DFT results

BiMn2O5 (space group Pbam) by r2SCANh → calculated Eg 2.62 eV [experiment: band gap 1.2 eV (approximate value)]
sulvanite copper niobium selenide, structure relaxed at the r²SCAN level by r2SCAN0 → calculated Eg 3.03 eV [experiment: band gap 2.14 eV (powder, optical absorption)]
platinum(IV) selenide (PtSe₂) (space group P3̄m1, trigonal), geometry from r2SCAN plus rVV10 nonlocal correlation by GLLB-SC → calculated Eg 0.00 eV [experiment: PtSe2 (1T, P-3m1): band gap 0.62 eV (film, bilayer, scanning tunneling spectroscopy)]
Bi₆Cu₃S₁₀I (space group Pnma, orthorhombic), structure relaxed at the r²SCAN level by r2SCANh → calculated Eg 1.32 eV
sillenite-type Bi₁₂TiO₂₀, structure relaxed at the r²SCAN level by r2SCANh → calculated Eg 3.52 eV [experiment: band gap 3.1 eV (sillenite, single crystal)]
Na₂SrGeS₄ (space group R3c, rhombohedral), structure relaxed at the r²SCAN level by HSE → calculated Eg 3.83 eV [experiment: band gap 3.8 eV (powder, optical absorption edge)]
wolframite-type MgWO4 (space group P2/c), on the r2SCAN structure by TASK → calculated Eg 4.28 eV [experiment: band gap 4.06 eV (wolframite, monoclinic)]
perovskite potassium trifluorocobaltate(II) (space group Pm3̄m, cubic) by BEEF-vdW → calculated Eg 0.98 eV
trizinc diarsenide (Zn₃As₂) (space group P4₂/nmc, tetragonal) by r2SCAN-L → calculated Eg 0.12 eV [experiment: Zn3As2 (α): band gap 0.93 eV (298 K)]
BaY2ZnO5 (space group Pnma) by HSE06+D3 → calculated Eg 4.76 eV
Zn₂In₂S₅ (space group R3m, rhombohedral), geometry from r2SCAN plus rVV10 nonlocal correlation by r2SCANh → calculated Eg 0.88 eV [experiment: band gap 2.7 eV (IIIa, 300 K, direct, E perpendicular to c, absorption)]
RbCuZrSe₃ (space group Cmcm, orthorhombic), geometry from r2SCAN plus rVV10 nonlocal correlation by PBE0 → calculated Eg 1.64 eV [experiment: band gap 0.95 eV (diffuse reflectance)]
orthorhombic palladium diselenide by r2SCAN0 → calculated Eg 2.08 eV [experiment: band gap 0.5 eV (layered pentagonal, optical transmission and reflection)]
germanium (Ge), structure relaxed at the r²SCAN level by HSE06 with spin-orbit coupling → calculated Eg 0.66 eV
K₃CdB₅O₁₀ (space group P2₁/c, monoclinic), structure relaxed at the r²SCAN level by r2SCAN0 → calculated Eg 6.72 eV
K2CuIn3Se6 (space group C2/c) by BEEF-vdW → calculated Eg 0.68 eV
AuI (space group P42/ncm) by r²SCAN → calculated Eg 1.77 eV
rutile titanium(IV) oxide by HSE → calculated Eg 3.43 eV [experiment: band gap 3.05 eV (rutile, approximate)]
Li₂EuGeS₄ (space group I4̄2m, tetragonal) by HSE → calculated Eg 2.20 eV [experiment: band gap 2.54 eV]
indium sesquitelluride (In₂Te₃) (space group Imm2, orthorhombic) by HSE → calculated Eg 0.92 eV [experiment: In2Te3 (α, F-43m): band gap 1.12 eV (300 K, electrical)]
Co3S4 (space group Fd-3m) by r2SCAN0 → calculated Eg 2.70 eV
Nowotny–Juza lithium zinc nitride by rev-vdW-DF2 → calculated Eg 0.63 eV [experiment: band gap 1.98 eV (photoacoustic spectroscopy)]
KInS₂ (space group C2/c, monoclinic), geometry from r2SCAN plus rVV10 nonlocal correlation by CAM-B3LYP → calculated Eg 5.92 eV
tetragonal zircon bismuth vanadium tetraoxide by revTPSS → calculated Eg 2.66 eV
wurtzite ZnS (space group P63mc), on the r2SCAN structure by PBEsol-1/2 → calculated Eg 4.03 eV [experiment: band gap 3.91 eV (2H, 2 K, gap at Gamma)]
wolframite-type indium orthotantalate, structure relaxed at the r²SCAN level by QSGW with the vertex → calculated Eg 6.52 eV
tetragonal thallium monoselenide (space group I4/mcm, tetragonal) by r2SCAN+rVV10, corrected for spin-orbit coupling → calculated Eg 0.11 eV [experiment: band gap 0.74 eV (298 K)]
spinel ferrous chromite by r2SCAN0 → calculated Eg 4.28 eV [experiment: FeCr2O4 (Fddd): band gap 2.5 eV (single crystal, 10 K, optical conductivity onset from reflectivity)]
dibismuth trimolybdenum dodecaoxide (Bi₂Mo₃O₁₂) (space group P2₁/c, monoclinic), structure relaxed at the r²SCAN level by LAK (remark: it relaxed far from the starting structure) → calculated Eg 3.00 eV [experiment: band gap 2.88 eV]
osmium sesquisilicide (Os₂Si₃) (space group Pbcn, orthorhombic) by HSE → calculated Eg 1.51 eV [experiment: band gap 2.3 eV (orthorhombic)]
monoclinic potassium chlorate(V) by SCAN → calculated Eg 6.05 eV [experiment: band gap 8.0 eV (reflection and photoemission yield spectra)]
chalcopyrite CGSe (space group I4̄2d, tetragonal) by r2SCAN0 → calculated Eg 2.38 eV [experiment: band gap 1.63 eV (chalcopyrite, 298 K)]